- CdAu5P in P4/mmm: r2SCAN bulk modulus 123 GPa
- Nb2Mn3Au in P63/mmc: PBEsol volume 14 Å³ per atom
- KCaNb2O6 in Cmmm, [010]–[001] shear strain: +3%: r2SCAN mean distance to the nearest neighbour 2.128 Å, shortest distance from Ca to its first shell of neighbours 2.603 Å, longest distance from Ca to its first shell of neighbours 3.004 Å
- Pt3Al4 in R-3m, keeping the Rh3Al4 lattice: r2SCAN density of states within about 0.2 eV of the Fermi level 0.320 states/eV per atom
- Na2YScTe4 in P2/m: PBEsol bulk modulus 34 GPa
- L12 TiAl3 in Pm-3m, -3% uniaxial strain along [110]: HSE06 density of states within about 0.2 eV of the Fermi level 0.439 states/eV per atom, mean Fermi velocity 6.434 10⁵ m/s, energy relative to the unstrained cell 8.408 meV/atom, uniaxial stress, positive in tension -6.551 GPa
- Sn2SSeTe2 in P2: HLE17 theoretical smallest direct gap 0.725 eV
- RhAg6 in I4/mmm: HSE06 theoretical band gap 0.0 eV
- Al2PSb in Fdd2, I-4 order: HSE06 lattice constant a 8.231 Å, lattice constant b 8.232 Å, lattice constant c 11.55 Å, density 3.510 g/cm³, mean distance to the nearest neighbour 2.456 Å
- wolframite-type GaTaO4, +1% (001) biaxial strain: HSE06 theoretical smallest direct gap 5.404 eV, energy relative to the unstrained cell 2.429 meV/atom, mean in-plane stress, positive in tension 3.609 GPa
- HfZr2Se6 in P-31c, +1% biaxial strain in the (0001) plane: HLE17 mean electron effective mass 0.66 electron masses
- MnSb4Se7 in C2/m, parallel spin alignment: PBEsol net magnetic moment 0.4 μB per atom
- C6H8B2Se4 in P-1: HSE06+D3 theoretical smallest direct gap 3.215 eV
- K2AgAuTe2 in C2/m: HSE06 volume 36 Å³ per atom
- CaSiF6 in R-3, uniaxial ε_[0001] = +2%, ε⊥ = 0: HSE06 theoretical smallest direct gap 9.677 eV, median energy of the optical transitions 19.97 eV
- MgCu2SiS4 in Pmn21, +1% biaxial strain in the (001) plane: LDA theoretical band gap 1.6 eV [experimental value: unstrained MgCu2SiS4 (Pmn21): optical gap = 3.2 eV (at an unstated temperature, by diffuse reflectance)]